DFT results

CdSb2 (space group I4_122, tetragonal), temperature: 600, bands: hse06, doping: 19 | Boltzmann transport with scattering in proportion to the density of states (r2SCAN's bands fitted to HSE06's, with spin-orbit coupling) | S (n_e = 10¹⁹ cm⁻³, T = 600 K, τ⁻¹ ∝ DOS): -123 μV K⁻¹ | thermopower at 600 K for 10¹⁹ cm⁻³ hole doping with a scattering rate proportional to the density of states: 187 μV K⁻¹
Be8GeSi2As2Se7 (space group P-4m2, tetragonal), pH: 7 | a Pourbaix diagram (r2SCAN, with tabulated energies of ions and oxides) | ΔG_pbx (pH 7, 1.23 V): 4.53 eV atom⁻¹ | fraction of atoms, not counting oxygen and hydrogen, that pass into solution or the gas phase at pH 7 and a potential of 1.23 V: 40 % | volume ratio of oxygen-containing solid products to the parent phase at pH 7 and 1.23 V: 1.5
CoRhSe3 (space group Pna2_1, orthorhombic) | DFT-r2SCAN | calculated E_g: 0.00 eV
Ti2WRe (space group Fm-3m, cubic) | DFT-PBEsol | ρ_calc: 12.86 g/cm^3 | E_hull (compound itself excluded from the hull): 119 meV/atom | D(E_F): 1.37 per eV per atom
HfO2 (space group I4_1/amd, tetragonal), temperature: 300 | Boltzmann equation in PET-OMat, on a structure that the potential relaxed and DFT didn't | relative coherence contribution to the lattice thermal conductivity at 300 K (BTE, machine-learned potential): 1.80 % | Γ_4ph/Γ_total of heat-carrying modes (300 K, BTE, ML potential): 7.6 % | phonon mean free path at 50% cumulative lattice thermal conductivity at 300 K (BTE, machine-learning potential): 38.5 nm | a-axis lattice thermal conductivity at 300 K (BTE, machine-learned potential): 20.44 W/m-K | phononic thermal conductivity κ_ph parallel to the crystallographic b axis at 300 K from the BTE with a machine learning potential (MLP): 20.44 W/m-K | κ_ph ∥ c (300 K, BTE, ML potential): 9.97 W/m-K; vs experiment: HfO2 (phase not stated): thermal conductivity 1.14 W/(m K) (298 to 698 K), thermal conductivity 1.67 W/(m K) (311 K)
Hf3SiN (space group Cmcm) | DFT-r2SCAN | G: 111 GPa | Young's modulus E: 277 GPa
Mg3B5C (space group P-6m2, hexagonal), spin-orbit: if heavy | phonons alone in r2SCAN, at 300 K | phonon-limited electrical resistivity at 300 K: 6.62 μΩ cm | electron mean free path λ at 300 K (r2SCAN, with any SOC correction): 22.8 nm
In4GaN5 (space group Pna2_1, orthorhombic) | r2SCAN+rVV10 | atomic volume: 14.6 Å3/atom
WRe3C2 (space group P-6m2) | DFT-r2SCAN | electron-phonon resistivity at 300 K: 16.7 μΩ cm
Mg30NiCrO32 (space group P4/mmm, tetragonal) | r2SCAN+U | atomic volume: 9.3 Å3/atom
NpWO6 (space group P4/nmm, tetragonal) | r2SCAN+U | min. optical phonon freq.: 11 cm-1
Tl2ZnSiSe4 (space group I-42m, tetragonal) | DFT-HSE06 | ΔE_f: -0.60 eV atom⁻¹
KNaS (space group Pnma, orthorhombic) | GW (G₀W₀@r2SCAN) | calculated E_g: 4.67 eV
CaMgTe2 (space group P-3m1, trigonal), bands: hse06, direction: fastest, kelvin: 300, field: 100, length: 50 | ensemble Monte Carlo (on r2SCAN's valleys corrected by HSE06) | maximum electron drift velocity: 1.02 10⁷ cm/s | field required for 90% of maximum electron velocity: 120 kV/cm | electron drift velocity at 100 kV/cm: 0.83 10⁷ cm/s | average electron energy at 100 kV/cm: 0.088 eV | average electron transit velocity for the first 50 nm traveled in a 100 kV/cm field: 0.79 10⁷ cm/s | longitudinal electron mobility (∥ E, Monte Carlo): 110 cm² V⁻¹ s⁻¹
Cu2Nb4O11 (space group Cc, monoclinic), temperature: 300 | DFT-HSE06 | lattice thermal conductivity along the c axis at 300 K (BTE, HSE06): 2.66 W/m-K
BN (space group F-43m, cubic) | an optimally tuned hybrid | calculated E_g: 6.64 eV; vs experiment: band gap 6.4 eV (zincblende, 300 K, indirect)
CaMgMn2O4 (space group Pc, monoclinic) | HSE06, on the structure from r2SCAN | high-frequency dielectric constant: 3.42
SrAuSb (space group P6_3/mmc, hexagonal) | DFT-r2SCAN | net magnetic moment μ: 0.00 μB/atom
CuTeSeI (space group P2_1/c, monoclinic), temperature: 600, bands: hse06, carriers: holes, doping: 19 | phonons at Γ and the response to a field (r2SCAN+rVV10) | ε_static as supplied to AMSET: 12.9 | effective polar phonon energy: 10 meV
Cs3AsTe3 (space group P2_13, cubic), (211) face | r2SCAN+rVV10 (remark: perhaps lowered by a distortion) | γ_surf: 0.24 J m⁻²
BeAlAsTe (space group P3m1, trigonal) | DFT-r2SCAN | optical dielectric constant calculated with r2SCAN: 7.60
Ga2S (space group P63/mmc), (10-12) surface | r2SCAN+rVV10 | E_vac − E_F: 4.39 eV
CaHfN2 (space group R-3m) | r2SCAN+rVV10 | ΔE_f: -1.89 eV atom⁻¹
Li2TiO2 (space group P3m1, trigonal) | DFT-r2SCAN | ΔE_f: -2.25 eV atom⁻¹